First-principles data

Q: What does HSE give for the (110) CsO surface (No. 64) (8.0 Å film)?
A: The calculated direct gap E_g,dir is 1.921 eV.

Task: estimate the sX-LDA result for the (010) InGa2P2Sb surface (No. 8) (6.2 Å film).
Answer: calculated direct gap E_g,dir 0.945 eV

Task: estimate the LDA result for the (010) CuVO3 surface (No. 8) (6.3 Å film).
Answer: calculated direct gap E_g,dir 0.379 eV

Task: estimate the HSE12 result for the (100) In2AlN3 surface (No. 119) (8.4 Å film).
Answer: calculated direct gap E_g,dir 1.892 eV

Task: estimate the SOGGA result for the (110) NaSrAs surface (No. 216) (10.1 Å film).
Answer: calculated direct gap E_g,dir 1.129 eV

Task: estimate the HSE result for the (110) surface of SrAsH (P21/m) (15.8 Å film).
Answer: calculated direct gap E_g,dir 1.429 eV

Task: estimate the HSE result for InGaBP3 (No. 8).
Answer: calculated direct gap E_g,dir 1.432 eV

Q: What does r2SCAN-L give for the (100) KZrF5 surface (No. 71) (10.4 Å film)?
A: The calculated direct gap E_g,dir is 5.871 eV.

Task: estimate the HSE result for the (100) In2Al3P5 surface (No. 5) (4.4 Å film).
Answer: calculated direct gap E_g,dir 1.408 eV

Task: estimate the HSE06+D3 result for InSiS3 (No. 12) (remark: doubtful: it relaxed to a cell whose proportions differ from the given one's by over 8%).
Answer: calculated direct gap E_g,dir 2.161 eV and harmonic average of the effective mass of holes over crystal directions 1.133 m_0

Q: What does HLE17 give for AgTlI2 (No. 140)?
A: The calculated direct gap E_g,dir is 2.546 eV.

Task: estimate the GGA-PBEsol result for Cd5Se3Te2 (I-4m2).
Answer: calculated direct gap E_g,dir 0.395 eV
In experiments on CdSe0.6Te0.4 (hexagonal, P63mc), the band gap is 1.55 eV (film, optical absorption).

Q: What does HSE give for the (001) LiScF4 surface (No. 88) (7.5 Å film)?
A: The calculated direct gap E_g,dir is 8.542 eV.

Q: What does HISS+SOC give for RbNa2AuO2 (No. 58)?
A: The calculated direct gap E_g,dir is 3.731 eV.

Q: What does HSE give for the (101) Rb2Hg2SnI4 surface (No. 139) (18.8 Å film)?
A: The calculated direct gap E_g,dir is 0.962 eV.

Q: What does HSE give for MgCu2GeSe4 (No. 121)?
A: The calculated direct gap E_g,dir is 1.277 eV.